Simulation summary

Q: What does GFN1-xTB (tight binding) give for Ag2TeI4 (I4/m) (remark: without LO-TO splitting)?
A: The highest-frequency Γ mode without LO–TO splitting is 169 1/cm.

Q: What does PET-OMat-S (machine-learned potential) give for tetragonal Sc<sub>2</sub>Te (#139) ((001) biaxial strain, ε = -3%)?
A: The elastic strain energy is 16.09 meV/atom and the average of the two in-plane principal stresses (tension taken as positive) is -4.092 GPa.

Q: What does PBEsol give for La2ScInN4 (P4/mmm)?
A: The calculated energy band gap is 0.0 eV.

Q: What does PBEsol give for trigonal K<sub>2</sub>BaO<sub>2</sub> (#164) (remark: without LO-TO splitting)?
A: The highest-frequency Γ mode without LO–TO splitting is 339 1/cm.

Q: What does PBEsol give for Rh2ZnIn (P4/mmm) (+2% biaxial strain in the (110) plane) (remark: without LO-TO splitting)?
A: The highest-frequency Γ mode without LO–TO splitting is 215 1/cm.

Q: What does ωB97X give for trigonal Lu<sub>2</sub>Tl<sub>2</sub>SSe<sub>3</sub> (#156)?
A: The calculated direct band gap is 6.991 eV.

Task: estimate the OFR2 result for tetragonal nickel monogermanide (#129).
Answer: mean atomic volume 13 Å³ per atom
As measured, NiGe (Pnma) has a volume of 13.40 Å³/atom (diffraction).

Q: What does PBEsol give for CoTi (P4/mmm) (on the lattice of CoMn) (remark: doubtful)?
A: The net magnetization is 0.0 μ_B/atom.

Q: What does TM give for orthorhombic LaZnAl (#44) (biaxially strained by +2% in the (001) plane, cell otherwise fixed)?
A: The calculated energy band gap is 0.0 eV.

Task: estimate the PBEsol result for orthorhombic bismuth metasilicate (#36) (remark: without LO-TO splitting).
Answer: highest-frequency Γ mode without LO–TO splitting 1004 1/cm

Task: estimate the PBEsol result for BaPdN (P42/mmc) (remark: without LO-TO splitting).
Answer: highest-frequency Γ mode without LO–TO splitting 728 1/cm

Task: estimate the r2SCAN result for KNaCdSn (F-43m).
Answer: ρ<sub>calc</sub> 4.506 g/cm3, mean distance to the closest neighbouring atom 3.274 Å, lattice parameter a 7.561 Å and mean bond length between the Cd site and its 8 nearest neighbours 3.274 Å

Task: estimate the HISS result for rhombohedral AuRhS<sub>2</sub> (#166).
Answer: calculated energy band gap 2.2 eV

Task: estimate the PBEsol result for monoclinic Hg<sub>4</sub>Zn<sub>2</sub>SeTe<sub>5</sub> (#8).
Answer: mean atomic volume 31 Å³ per atom

Task: estimate the PET-OMat-S (machine-learned potential) result for orthorhombic LaNi<sub>2</sub>SbAs (#63) (remark: without LO-TO splitting).
Answer: highest-frequency Γ mode without LO–TO splitting 249 1/cm

Task: estimate the PBEsol result for tetragonal YV<sub>2</sub>Sn<sub>2</sub> (#139) (same cell size and shape as YV<sub>2</sub>Ge<sub>2</sub>).
Answer: wavenumber of the lowest-lying optical phonon at the Brillouin zone centre (negative if imaginary) 79.42 1/cm

Q: What does r2SCAN give for trigonal MoSi<sub>5</sub>Sn<sub>6</sub> (#156)?
A: The ρ<sub>calc</sub> is 4.715 g/cm3, the mean distance to the closest neighbouring atom is 2.613 Å, the unit-cell edge length c is 21.35 Å and the mean bond length between the Sn site and its 4 nearest neighbours is 2.627 Å.

Q: What does WC give for Ti2VSi3 (Amm2) (+1.6% biaxial strain in the (100) plane, other dimensions held)?
A: The N(E) within ~0.2 eV of E<sub>F</sub> is 0.697 states/eV per atom.

Q: What does r2SCAN give for rhombohedral BaPdAgGa (#160)?
A: The N(E) within ~0.2 eV of E<sub>F</sub> is 0.560 states/eV per atom, the average Fermi velocity is 5.465 10⁵ m/s, the direction-averaged Drude plasma frequency is 5.130 eV, the ħω_p,ab is 6.117 eV, the c-axis Drude plasma frequency is 2.032 eV and the directionally averaged resistivity–mean free path product is 13.97 10⁻¹⁶ Ω m².

Q: What does SevenNet-0 (machine-learned potential) give for Mg3Lu (Fm-3m)?
A: The wavenumber of the lowest-lying optical phonon at the Brillouin zone centre (negative if imaginary) is 127.8 1/cm.

Q: What does HSE06+D3(BJ) give for TiSn3Se8 (P2/m) (+3.6% uniaxial strain along [100], other dimensions held)?
A: The calculated energy band gap is 0.0 eV.

Task: estimate the PET-OMAD-S (machine-learned potential) result for MgY2Al (Fm-3m).
Answer: bulk modulus B<sub>0</sub> 51 GPa

Task: estimate the HSE06 result for tetragonal Al<sub>2</sub>GeS (#122).
Answer: calculated direct band gap 2.129 eV

Task: estimate the PBEsol result for Ba2Al2O5 (C2/m).
Answer: wavenumber of the lowest-lying optical phonon at the Brillouin zone centre (negative if imaginary) 72.41 1/cm, mean high-frequency relative permittivity 3.875, mean κ<sub>lat</sub> (T = 300 K) 3.417 W/m·K, average lattice thermal conductivity of the isotopically pure crystal at 300 K 3.423 W/m·K and n<sub>∞</sub> (orientational average) 1.968

Task: estimate the LDA+SOC result for Cs2HfF6 (P-3m1) (remark: doubtful: it includes the strain energy of another functional's geometry).
Answer: formation energy from the elements -3.7 eV per atom

Task: estimate the rVV10 result for trigonal NbMoSe<sub>3</sub>Te (#156) ((0001) biaxial strain, ε = -3%).
Answer: wavenumber of the lowest-lying optical phonon at the Brillouin zone centre (negative if imaginary) 22.35 1/cm

Task: estimate the PET-OMat-S (machine-learned potential) result for Nb4TaCN4 (P-6m2).
Answer: bulk modulus B<sub>0</sub> 309 GPa

Q: What does TASK give for SnZrBr6 (R-3) (remark: doubtful)?
A: The hole eff. mass (directional harmonic avg.) is 1.820 mₑ.

Task: estimate the r2SCAN result for triclinic KYIn<sub>2</sub>I<sub>5</sub>Cl (#1) (remark: doubtful: two programs disagree under PBEsol).
Answer: m<sub>e</sub>* 1.69 mₑ

Q: What does PBEsol give for trigonal RuPd (#164)?
A: The formation energy from the elements is 0.0 eV per atom.

Q: What does PBEsol give for trigonal BaCaCu<sub>2</sub>Zn<sub>2</sub> (#164)?
A: The formation energy from the elements is -0.1 eV per atom.

Q: What does HSE03 give for hexagonal Ta<sub>2</sub>CB (#187)?
A: The mean atomic volume is 14 Å³ per atom.